First-principles data

- Sr21La6O26 [Fm-3m], (210) surface: r²SCAN γ_surf 0.8 J/m²
- Ni2MnS3 [R-3c]: r²SCAN maximum local magnetic moment 4.07 μ_B, saturation magnetic polarisation Js 0.00 T, energy change from FM to the most stable non-FM ordering -76 meV per magnetic atom
- BaTiNb2N4 [P4/nmm]: r²SCAN magnetization M 0.0 μB per atom
- Ga5As5H5IBr4 [Cm]: r2SCAN+rVV10 magnetization M 0.0 μB per atom
- Y4NiRh3BiTe3 [R3m], temperature: 300: Boltzmann equation in r2SCAN+rVV10 orientation-averaged phonon thermal conductivity at 300 K from r²SCAN Boltzmann transport calculations 3.92 W/m-K, lattice thermal conductivity along the least conductive direction at 300 K (BTE, r2SCAN) 3.87 W/m-K, anisotropy factor κ_lat(max)/κ_lat(min) at T = 300 K from the BTE with the r2SCAN meta-GGA 1.03, mean ratio of phonon line width to phonon frequency at 300 K (DFT-BTE, r2SCAN) 0.86 %, Wigner coherence term as a fraction of the total lattice thermal conductivity at 300 K (r2SCAN, Boltzmann transport) 4.50 %
- Hg2NbSbO6 [C2]: HSE06 calculated smallest direct band-gap energy Eg,dir 3.15 eV, calculated Eg^SOC 3.16 eV, D_calc 6.52 g/cm3, formation energy with respect to competing phases 54 meV/atom
- Ir3In3Ge4 [Im-3m]: r²SCAN G 56 GPa, elastic modulus 147 GPa
- CoFe4Te4 [Pmm2]: r²SCAN D_calc 6.58 g/cm3, formation energy with respect to competing phases 55 meV/atom, cohesive energy (E_coh) 3.70 eV/atom
- Mg3SeS2 [Imm2], temperature: 300: Boltzmann equation in PET-MAD, on a structure that the potential relaxed and DFT didn't direction-averaged lattice thermal conductivity at 300 K from the phonon BTE with a machine-learning interatomic potential 17.66 W/m-K, largest eigenvalue of the κl tensor at 300 K (MLIP + BTE) 22.19 W/m-K, lattice thermal conductivity along the least conductive direction at 300 K (BTE, machine-learned potential) 15.10 W/m-K, κL anisotropy (max/min) at 300 K from the phonon BTE with an ML potential 1.47, MLIP-BTE average κ_lat at 300 K with no isotope scattering 18.86 W/m-K, mean relative phonon linewidth at 300 K (BTE, machine-learning potential) 0.63 %
- La6Ni6P16S [I-43m], pH: 7: a Pourbaix diagram (r2SCAN, with tabulated energies of ions and oxides) aqueous decomposition free energy ΔG_pbx at 1.23 V and pH 7 6.60 eV/atom, fraction of non-O, non-H atoms dissolved or released as gas at pH 7 and 1.23 V 59 %, V(O-containing solid products)/V(parent) at pH 7, E = 1.23 V 0.9
- chalcopyrite BeCN2: HSE06 calculated smallest direct band-gap energy Eg,dir 5.18 eV, D_calc 3.38 g/cm3, formation energy with respect to competing phases 98 meV/atom
- Cs4KBaNi6O12 [P-1]: r2SCANh magnetization M 0.0 μB per atom
- AcAlO3 [Pm-3m], temperature: 300: r²SCAN max. principal κL (300 K, BTE, r2SCAN) 15.78 W/m-K, isotopically pure average lattice thermal conductivity at 300 K (r2SCAN, BTE) 15.79 W/m-K, 4ph scattering rate Γ_4ph normalised by the total rate for heat-carrying modes at 300 K (BTE with r2SCAN force constants) 5.0 %, phonon mean free path at 50% cumulative lattice thermal conductivity at 300 K (BTE, r2SCAN) 24.8 nm, r2SCAN-BTE κl ∥ a at 300 K 15.78 W/m-K, b-axis lattice thermal conductivity at 300 K from the Boltzmann transport equation with r2SCAN 15.78 W/m-K
- BeAl3As3Se [Pmn21], (120) surface: r²SCAN γ_surf 0.6 J/m²
- MgAl2HfN4 [Pc]: r²SCAN hydrostatic piezoelectric coefficient dh 4.2 pC/N, maximum shear-mode piezoelectric charge coefficient 18.3 pC/N, maximum thickness-shear electromechanical coupling coefficient k² 18.6 %
- Ca3Ga4C6 [P6/mmm]: r²SCAN calculated band gap Eg 0.0 eV